Task: estimate the GAM result for hexagonal K4Na2AsBi (No. 187).
Answer: volume 39.4 Å³ per atom

Task: estimate the vdW-DF3-opt1 result for orthorhombic LaGe5 (No. 71) (ε_biax = +2.25% in the (100) plane).
Answer: volume 21.2 Å³ per atom

Q: What does DFT (PBEsol) give for cubic VCo2Zn (No. 225)?
A: The volume is 11.2 Å³ per atom.

Q: What does DFT (r2SCAN) give for orthorhombic La2Ag4ZnIn3 (No. 38)?
A: The volume is 23.7 Å³ per atom.

Task: estimate the MS2 result for ScAlRh2 (Fm-3m).
Answer: volume 14.8 Å³ per atom

Task: estimate the hybrid DFT (HSE06) result for tetragonal MgNiO2 (No. 123).
Answer: volume 9.2 Å³ per atom

Q: What does DFT (r2SCAN) give for TiN (P-6m2)?
A: The volume is 9.8 Å³ per atom.
Experiment gives TiN (Fm-3m) a volume of 9.51 Å³/atom (diffraction).

Task: estimate the MACE-MPA-0 (machine-learned potential) result for monoclinic ScHfP2 (No. 12).
Answer: volume 18.0 Å³ per atom

Task: estimate the DFT (r2SCAN) result for rhombohedral CaHgO2 (No. 166) (uniaxial [11-20] strain of +1.5%).
Answer: volume 17.6 Å³ per atom

Q: What does DFT (LDA) give for orthorhombic Cu2HgGeS2Te2 (No. 42)?
A: The volume is 23.1 Å³ per atom.

Q: What does HSE06+D3(BJ) give for monoclinic ordered AuBr1.5Cl0.5 (No. 6) (pressure: 4 GPa)?
A: The volume is 22.2 Å³ per atom.

Task: estimate the DFT (PBEsol) result for monoclinic Mg2NiN2 (No. 12) (ε_biax = +1.5% in the (001) plane).
Answer: volume 12.0 Å³ per atom